GaF3 (space group R-3c) | r²SCAN+D3 | volume 11.3 Å³/atom; vs expt.: volume 11.77 Å³/atom (293 K, diffraction)
Mo5Ge3 (space group No. 193) | revPBE | volume 15.6 Å³/atom
YbAl2 (space group Fd-3m) | r²SCANh | volume 20.3 Å³/atom
tetragonal Mn2Sb | PBEsol | volume 15.4 Å³/atom; vs expt.: volume 18.17 Å³/atom (diffraction)
α-ThC2 (space group C2/c) | HSE06 | volume 15.5 Å³/atom; vs expt.: volume 14.69 Å³/atom (diffraction)
fluorite EuF2 | r²SCAN+D3 | volume 16.2 Å³/atom; vs expt.: volume 16.23 Å³/atom (diffraction)
Tl2O3 (space group No. 206) | r²SCAN+D4 | volume 14.8 Å³/atom; vs expt.: volume 14.62 Å³/atom (diffraction)
orthorhombic GaLiSe2 | r²SCAN | volume 23.4 Å³/atom; vs expt.: volume 22.98 Å³/atom (diffraction)
3R-ZrCl2 | LDA | volume 20.2 Å³/atom; vs expt.: volume 21.33 Å³/atom (diffraction)
LaB6 (space group No. 221) | LAK | volume 10.4 Å³/atom; vs expt.: volume 10.26 Å³/atom (diffraction)
orthorhombic YF3 | HSEsol | volume 11.7 Å³/atom; vs expt.: volume 11.95 Å³/atom (diffraction)
cubic ZrO2 | r²SCAN+D4 | volume 10.9 Å³/atom; vs expt.: volume 11.34 Å³/atom (diffraction)
CuCa2O3 (space group No. 71) | B3LYP | volume 12.8 Å³/atom; vs expt.: volume 12.56 Å³/atom (diffraction)
β-SrCN2 | r²SCAN+rVV10 | volume 17.0 Å³/atom; vs expt.: volume 17.12 Å³/atom (293 K, diffraction)
ZrIrSn (space group P-62c) | r²SCAN+rVV10 | volume 19.0 Å³/atom; vs expt.: ZrIrSn (P-62m): volume 18.88 Å³/atom (diffraction)
tetragonal InAgSe2 | rVV10 | volume 29.3 Å³/atom; vs expt.: volume 27.27 Å³/atom (diffraction)